Crystal	Symmetry	Functional	Remark	Result	measured
GdMgZn2N16H32Cl8	P2/m, monoclinic	r2SCAN+rVV10	-	D_calc 2.41 g/cm3; energy above the convex hull of competing phases 179 meV/atom; E_coh per atom 3.40 eV per atom	-
AuAlS2	P6_3/mmc, hexagonal	B3LYP	-	formation energy per atom -0.9 eV per atom	-
CuInZrSe2S	P-3m1	r2SCAN+rVV10	-	formation energy per atom -0.9 eV per atom	-
Mg5Ag	P-6m2, hexagonal	DFT-r2SCAN	-	bulk elastic modulus 45 GPa	-
half-Heusler NbRuSb	-	DFT-r2SCAN	-	formation energy per atom -0.5 eV per atom	-
Sr2PbSnTe4	R-3m	DFT-r2SCAN	-	bulk elastic modulus 38 GPa	-
CsNbO3	Fd-3m, cubic	DFT-HSE06	-	calculated smallest direct gap 4.36 eV	-
Y2NiGa	Amm2	DFT-PBEsol	-	net magnetic moment μ 0.0 μB per atom	-
Ba24RhN7F24	Cm	r2SCANh	-	atomic volume 23 Å³ per atom	-
Li2WO4 (210) surface	Fd-3m, cubic	DFT-r2SCAN	perhaps lowered by a distortion	E_surf 0.6 J/m²	-
C-type Lu2Si2O7	-	DFT-HSE06	-	calculated smallest direct gap 6.49 eV	optical gap 7.15 eV (10 K, exciton peak in synchrotron VUV luminescence excitation)
LiSiB6	Cmce, orthorhombic	DFT-r2SCAN	-	bulk elastic modulus 169 GPa	-
Sm2Ti3O9	P-3c1	DFT-r2SCAN	4f moments left out	net magnetic moment μ 0.0 μB per atom	-
Li3Bi	Pm-3m	DFT-HSE06	-	calculated smallest direct gap 2.27 eV; calculated band gap with SOC 1.55 eV; D_calc 2.44 g/cm3; energy above the convex hull of competing phases 275 meV/atom	Li3Bi (Fm-3m): band gap 0.7 eV (thermal gap); Li3Bi (cubic, Fm-3m): density 5.03 g/cm³ (X-ray)
YAlO3	Ia-3, cubic	DFT-HSE06	-	calculated energy band gap 6.1 eV	-
Li2BaSrSb2 (010) surface	Pmc2_1, orthorhombic	DFT-r2SCAN	-	E_surf 0.6 J/m²	-